K2BaYSe3I (P21/m) by DFT (r2SCAN) -> bulk modulus 24 GPa
3R-silver aluminum oxide by DFT (r2SCAN) -> bulk modulus 175 GPa
monoclinic Y₂AlMoO₆ (No. 14) by r²SCAN+U -> bulk modulus 202 GPa
HfGeTe (P4/nmm) by r²SCAN+rVV10 -> bulk modulus 101 GPa
K2SnNb3O9 (P3m1) by DFT (r2SCAN) -> bulk modulus 165 GPa
monoclinic SrAs₂ (No. 14) by r²SCAN+rVV10 -> bulk modulus 39 GPa
monoclinic TlBiW₂O₈ (No. 15) by r²SCAN+rVV10 -> bulk modulus 103 GPa
orthorhombic TcIrSi₃ (No. 60) by DFT (r2SCAN) -> bulk modulus 225 GPa
cubic Y₆Al₂C (No. 225) by DFT (r2SCAN) -> bulk modulus 61 GPa
monoclinic lanthanum(III) tungstate (La₂W₃O₁₂) (No. 15) by DFT (r2SCAN) -> bulk modulus 63 GPa [measured: bulk modulus 63.4 GPa (powder, diamond-anvil-cell XRD to 6 GPa)]
rhombohedral molybdenum ditelluride (MoTe₂) (No. 166) by r²SCAN+rVV10 -> bulk modulus 38 GPa [measured: MoTe2 (P63/mmc): bulk modulus 39.41 GPa (powder, synchrotron X-ray diffraction in a diamond anvil cell)]
MgCd3Sb2As6 (P1) by r²SCAN+rVV10 -> bulk modulus 42 GPa
Cs2AlBi2 (Pnma) by r²SCAN+rVV10 -> bulk modulus 15 GPa
trigonal TaV₂C₃ (No. 164) by DFT (r2SCAN) -> bulk modulus 297 GPa
orthorhombic LiRu₇N (No. 44) by DFT (r2SCAN) -> bulk modulus 249 GPa
orthorhombic BaAl₂Si₂ (No. 62) by r²SCAN+rVV10 -> bulk modulus 64 GPa
orthorhombic Te₂SO₇ (No. 31) by r²SCAN+D4 -> bulk modulus 36 GPa
monoclinic Ti₂B₃O₈ (No. 5) by r²SCAN+U -> bulk modulus 234 GPa
HfZrPt2Ge2 (P-4m2) by DFT (r2SCAN) -> bulk modulus 160 GPa
trigonal ordered Hf₀.₅Zr₀.₅O (No. 150) by DFT (r2SCAN) -> bulk modulus 218 GPa
rhombohedral LiYS₂ (No. 166) by DFT (r2SCAN) -> bulk modulus 51 GPa
trigonal Ti₂NbTe₆ (No. 162) by r²SCAN+D4 -> bulk modulus 29 GPa
hexagonal molybdenum mononitride (MoN) (No. 187) by DFT (r2SCAN) -> bulk modulus 369 GPa [measured: MoN (hexagonal delta, P63mc): bulk modulus 335 GPa (powder, synchrotron XRD in diamond-anvil cell)]
YCuSn (P63mc) by DFT (r2SCAN) -> bulk modulus 84 GPa